Computed values

Compound & Symmetry & Case & Functional & Result & observed \\
\hline
ScGaN2 & P-4m2 & +4.5% uniaxial strain along [100] & GLLB-SC & directionally averaged hole effective mass (harmonic mean) 1.418 m₀ & - \\
GaAlNSb & R3m, No. 160 & at 8 gigapascals & PBE+D3(BJ) & unit cell dimension a 3.065 Å; unit cell dimension c 23.90 Å; density 5.955 g/cm^3; average nearest-neighbor distance 2.080 Å; minimum distance from Sb to its nearest neighbors 2.664 Å; longest Sb–X distance (X = first-shell neighbor) 2.664 Å & - \\
Sc2In3AlN6 & Amm2 & +3% uniaxial strain along [010] & DFT (PBEsol) & V/N 11.7 A^3/atom & - \\
Ti₂HfCN₂ & P3m1, No. 156 & (112̄0)-plane biaxial strain: -4.5% & DFT (r2SCAN) & density of states within about 0.2 eV of the Fermi energy 0.301 states/eV per atom & - \\
InAlS₃ & R32, No. 155 & - & PBE+D3 & directionally averaged hole effective mass (harmonic mean) 0.677 m₀ & - \\
NiO & R3̄m, No. 166 & - & MACE-MPA-0 (machine-learned potential) & compression modulus 199 GPa & bulk modulus 170.99 GPa (trigonal, single crystal, 296 K, isothermal, Hill average, ultrasonic pulse) \\
Cs₂HgO₂ & I4/mmm, No. 139 & (001)-plane biaxial strain: +2% & DFT (PBE) & V/N 31.0 A^3/atom & unstrained Cs2HgO2 (I4/mmm): volume 27.46 Å³/atom (diffraction) \\
TaN & P6₃mc, No. 186 & - & PET-MAD-S 1.6 (machine-learned potential) & Voigt–Reuss–Hill shear modulus 88.83 GPa; VRH Young's modulus 240.3 GPa; elastic tensor component C11 352.8 GPa; elastic tensor component C12 213.9 GPa; elastic tensor component C13 179.5 GPa; elastic tensor component C33 665.6 GPa & TaN (hexagonal): Young's modulus 590 GPa \\